First-principles data

According to PET-OMat-S (machine-learned potential), Co2SiWO7 (Cm) has a volume of 12.7 Å3/atom. According to DFT (PBEsol), GaAl<sub>2</sub>P<sub>2</sub>As (Cm, No. 8) has a volume of 21.1 Å3/atom. At the SevenNet-l3i5 (machine-learned potential) level, CoPdPAs (Pmm2, No. 25) (remark: doubtful: it relaxed to a cell whose proportions differ from the given one's by over 8%) shows a volume of 14.8 Å3/atom. Experiment gives KAu5 (P6/mmm) a volume of 20.75 Å³/atom (diffraction). According to DFT (PBEsol), KAu<sub>5</sub> (P6/mmm, No. 191) has a volume of 20.8 Å3/atom. At the DFT (PBEsol) level, ZrTi<sub>3</sub>O<sub>8</sub> (Cm, No. 8) (+1% equibiaxial strain in (010)) shows a volume of 12.2 Å3/atom. According to DFT-LDA, SnGe<sub>4</sub>Te<sub>5</sub> (Cm, No. 8) has a volume of 27.0 Å3/atom. According to MACE-MPA-0 (machine-learned potential), Ti2NbCo8Cu (Pmm2) has a volume of 12.4 Å3/atom. At the CHGNet 0.3.0 (machine-learned potential) level, Sr2ZrHfO6 (Amm2) (at 2 GPa) (remark: doubtful) shows a volume of 14.3 Å3/atom.